DFT results

| crystal | space group | case | experimental value | method | remark | result |
|---|---|---|---|---|---|---|
| Ti$_{2}$CrCN$_{2}$ | P-3m1 | -2.25% biaxial strain in the (11-20) plane | - | PET-OMat-S (machine-learned potential) | - | mean atomic volume 9.2 A^3/atom |
| TaNbO$_{5}$ (tantalum niobium oxide) | Pmm2 | - | - | r2SCAN | - | length of lattice vector a 3.833 angstrom; cell length b 12.98 angstrom; unit cell dimension c 3.920 angstrom; density ρ 6.025 g/cc; average nearest-neighbor distance ⟨d$_{NN}$⟩ 1.879 angstrom |
| NbZrCrN$_{3}$ (niobium zirconium chromium nitride) | I4mm | - | - | WC | not the ground state | density of states within about 0.2 eV of the Fermi energy 0.362 states/eV per atom; spin polarization near the Fermi level -2.52 %; highest spin moment of any atom 2.656 μ_B |
| AgInPBr | I2$_{1}$2$_{1}$2$_{1}$ | at 2 GPa | - | PET-MAD-S 1.6 (machine-learned potential) | - | mean atomic volume 26.9 A^3/atom |
| YInAl2N4 | Pmm2 | - | - | PET-MAD-S 1.6+D3(BJ) (machine-learned potential) | - | wavenumber of the lowest-lying optical phonon at the Brillouin zone centre (negative if imaginary) -244.9 cm-1 |
| ScAl$_{3}$O$_{6}$ (scandium aluminum oxide) | Cm | +3.6% biaxial strain in the (100) plane, other dimensions held | - | WC | doubtful | directionally averaged hole effective mass (harmonic mean) 3.617 m₀ |
| GaB$_{5}$P$_{3}$As$_{3}$ | P3m1 | +1% uniaxial strain along [0001] | - | PET-OMAD-S (machine-learned potential) | - | mean atomic volume 13.8 A^3/atom |
| Ga$_{3}$Al$_{3}$As$_{5}$Sb | P3m1 | +3% biaxial strain in the (10-10) plane | - | GFN1-xTB (tight binding) | - | mean atomic volume 24.4 A^3/atom |
| In$_{3}$GaAl$_{2}$Sb$_{6}$ (indium gallium aluminum antimonide) | P3m1 | -1% biaxial strain in the (11-20) plane | - | PET-OMat-S (machine-learned potential) | - | mean atomic volume 32.8 A^3/atom |
| MgCdSSe | R3m | - | - | PBEsol | - | calculated minimum direct energy gap 1.588 eV |
| In$_{2}$Sb$_{2}$STe$_{5}$ | - | ultrathin sheet | - | r2SCAN+D3(BJ) | doubtful | ionization potential 5.59 eV |
| B2 CoFe | Pm-3m | - | volume = 11.66 Å³/atom (diffraction) | r2SCAN | - | mean atomic volume 11.4 A^3/atom |